## FeYSbO6 in C2, #5
r2SCAN meta-GGA results
atomic volume: 12.3 A^3/atom

## NaBS2 in R-3c
r2SCAN meta-GGA results
atomic volume: 20.5 A^3/atom
experimental value: volume 20.65 Å³/atom (diffraction)